Within r²SCAN+rVV10, an Al-on-Si substitution (next to 6 Ni and 2 Si) in Ni4GeSi3 [Cmc2_1, orthorhombic] (Al doping level: 8.33%) is found to have an average DOS within approximately ±0.4 eV of the Fermi level of 0.260 states/eV per atom.
a (110)-oriented Mg4La2AuAg surface [Amm2, orthorhombic] (9.9 Å thin film) was studied in PBEsol, where its average DOS within approximately ±0.2 eV of the Fermi level equals 0.792 states/eV per atom.
Within PBEsol, Hf2ScNb5C8 [P1, triclinic] (near configuration) is found to have an average DOS within approximately ±0.4 eV of the Fermi level of 0.294 states/eV per atom and a pair interaction energy (negative = attractive) of -0.096 eV.
Within HSE06, a (010)-oriented Mo3GeSi5 surface [Imm2, orthorhombic] (19.3 Å thin film) is found to have an E_vac − EF of 4.74 eV.
Within MS-B86bl, HfN [P6_3/mmc, hexagonal] is found to have an average DOS within approximately ±0.2 eV of the Fermi level of 0.256 states/eV per atom.
A film, in (10-10) orientation, of La2PdAl6 (thickness ≈ 10 Å, indices referred to the ordered cell, Ga substituted for the outermost Al) was studied in HSE06, where its average DOS within approximately ±0.2 eV of the Fermi level equals 0.342 states/eV per atom.
Ta4Nb3V [P4/mmm, tetragonal] was studied in r²SCAN+SOC, where its average DOS within approximately ±0.4 eV of the Fermi level equals 1.381 states/eV per atom.
a (100)-oriented FeCoPtNi surface [I-4m2, tetragonal] (5.5 Å thin film) was studied in r²SCAN+rVV10 (remark: doubtful: it includes the strain energy of another functional's geometry), where its surface energy per unit area equals 2.75 J/m^2.
A Na-on-Si substitution in Heusler MnCo2Si [Fm-3m, cubic] (substituted fraction x = 1/8) was studied in HSE06, where its average DOS within approximately ±0.4 eV of the Fermi level equals 0.446 states/eV per atom, its spin polarisation near the Fermi level equals -26.73 %, its M_tot per cell equals 44.23 μB and its maximum spin magnetic moment on a single atom equals 3.625 μB.
The (100) surface of CaPt2GeSi [P4/nmm] (12.7 Å film) was studied in r2SCAN, where its E_vac − EF equals 4.05 eV.
Within AM05, Sr2P2O7 [C2/m, monoclinic] is found to have a directional harmonic mean hole mass ⟨1/mh*⟩⁻¹ of 2.598 m_0.
Within r2SCAN, a La-on-Y substitution in a sheet of YI3 (substituted fraction x = 1/8) is found to have an E_vac − E_VBM of 6.95 eV.
W5S7Se3 [Cm, monoclinic] was studied in r²SCAN+D3(BJ), where its E_f equals -0.88 eV/atom.
Within HSEsol, HfZr2Pt2NiAl3 [Amm2, orthorhombic] is found to have a computed VBM–CBM gap of 0.00 eV.
Fe3Sn [P6_3/mmc, hexagonal] was studied in MACE-MPA-0 (machine-learned potential), where its volume per atom equals 14.2 A^3/atom. As measured, it has a volume of 13.98 Å³/atom (diffraction).
Within HSE03, the (100) surface of Cs2VF4 [I4/mmm] (4.2 Å film) (remark: not the ground state) is found to have a maximum spin magnetic moment on a single atom of 2.393 μB.